DFT results

When NbLiSO [Pmm2, no. 25] (-0.8% uniaxial strain parallel to [100]) is calculated with MACE-MPA-0 (machine-learned potential), the energy relative to the unstrained cell is 0.394 meV/atom and the uniaxial stress, positive in tension is -0.981 GPa.
We ran GGA-PBEsol on ScLiNa2F6 [Fm-3m, no. 225] and found that its volume is 12.4 Å³ per atom.
We ran GFN1-xTB (tight binding) on rutile TiO2 [P42/mnm] (-3% biaxial strain in the (100) plane) (remark: without LO-TO splitting) and found that its highest zone-center phonon frequency is 683 cm⁻¹. When unstrained TiO2 (rutile, P42/mnm) is measured, the highest zone-centre phonon is 826 cm⁻¹ (Raman-active B2g mode).
When AgNi [Pm-3m, no. 221] is calculated with GGA-PBE, the net magnetic moment is 0.12 μB per atom.
When Ni2CoRuSi8 [Cm, no. 8] ([100], [010] shear strain component = +5.4%) is calculated with GGA-PBE, the density of states within about 0.4 eV of the Fermi level is 0.292 states/eV per atom, the energy relative to the unstrained cell is 5.322 meV/atom and the shear stress is 2.338 GPa.
When AlIn3As4 [Pm, no. 6] is calculated with r²SCAN, the mean electron effective mass is 0.05 electron masses.
When Ga4AsN3 [P-43m, no. 215] is calculated with MACE-MPA-0 (machine-learned potential) (remark: without LO-TO splitting), the highest zone-center phonon frequency is 389 cm⁻¹.
When ZnCdGa4Se8 [C2] is calculated with GGA-PBEsol, the formation energy is -0.60 eV per atom.
We ran r²SCAN on MnCrIn2O6 [P21/c, no. 14] and found that its net magnetic moment is 0.70 μB per atom.
We ran SevenNet-l3i5 (machine-learned potential) on Al3Co [Pm-3m, no. 221] and found that its shear modulus (Hill average) is 45.90 GPa, its Young's modulus (Hill average) is 123.0 GPa, its elastic constant C11 is 181.4 GPa, its elastic constant C12 is 101.4 GPa, its elastic constant C44 is 50.32 GPa and its Poisson's ratio (Hill average) is 0.340.
We ran RPBE on Mo3Sb2 [R-3m, no. 166] (under 3 GPa pressure) and found that its density of states within about 0.2 eV of the Fermi level is 0.755 states/eV per atom.
When SiSnO4 [P-4m2, no. 115] is calculated with WC, the volume is 10.5 Å³ per atom.
We ran GGA-PBE on ZrAu4S4 [I-42m, no. 121] and found that its calculated band gap is 0.00 eV.
We ran rev-vdW-DF2 on Sn3MoS8 [R-3m, no. 166] ((11-20) in-plane biaxial strain of -3.6%, no out-of-plane cell relaxation) (remark: doubtful: differences from other cells or methods may come from unequal k-meshes, smearings or other settings) and found that its density of states within about 0.4 eV of the Fermi level is 0.439 states/eV per atom, its spin polarisation near the Fermi level is 19.65 % and its largest spin moment on one atom is 0.763 μB.
When Al4As3P [P-43m, no. 215] is calculated with GFN1-xTB (tight binding), the shear modulus (Hill average) is 30.42 GPa, the Young's modulus (Hill average) is 79.48 GPa, the elastic constant C11 is 94.39 GPa, the elastic constant C12 is 55.45 GPa and the elastic constant C44 is 41.03 GPa.
We ran GGA-PBE on Ru2YP2 [I4/mmm, no. 139] (-1% uniaxial strain parallel to [001]) and found that its volume is 15.7 Å³ per atom.
We ran rVV10 on quaternary Heusler MnCoNiSn [F-43m] and found that its density of states within about 0.2 eV of the Fermi level is 0.879 states/eV per atom, its mean Fermi velocity is 3.137 10⁵ m/s, its spin polarisation near the Fermi level is -46.08 % and its largest spin moment on one atom is 3.396 μB.
We ran SevenNet-l3i5 (machine-learned potential) on LiAg2 [P2/m] (+0.5% uniaxial strain along [010]) (remark: without LO-TO splitting) and found that its highest zone-center phonon frequency is 353 cm⁻¹.
We ran r²SCAN on NbV2TiS8 [Pm, no. 6] and found that its largest spin moment on one atom is 1.355 μB.
When HfZr2SiO8 [Cmmm, no. 65] (with the lattice vectors of Zr2TiSiO8) is calculated with GGA-PBE, the mean distance to the nearest neighbour is 1.905 Å and the mean distance from the Hf site to its 6 nearest neighbours is 2.077 Å.
When VScSe2Te2 [P-6m2, no. 187] is calculated with PBE+D3(BJ), the density of states within about 0.2 eV of the Fermi level is 0.635 states/eV per atom, the spin polarisation near the Fermi level is -6.77 % and the largest spin moment on one atom is 1.037 μB.
We ran HSE on ScAlN2 [R3m] (+1.5% biaxial strain in the (10-10) plane) and found that its calculated band gap is 4.10 eV.
We ran CHGNet 0.3.0 (machine-learned potential) on half-Heusler SnPtTi (+3% isotropic strain within the (001) plane) and found that its volume is 20.4 Å³ per atom. Experiment gives unstrained SnPtTi (F-43m) a volume of 19.48 Å³/atom (diffraction).
When C15 Al2Sc [Fd-3m, no. 227] (under 5 GPa pressure) is calculated with GGA-PBEsol, the volume is 16.9 Å³ per atom.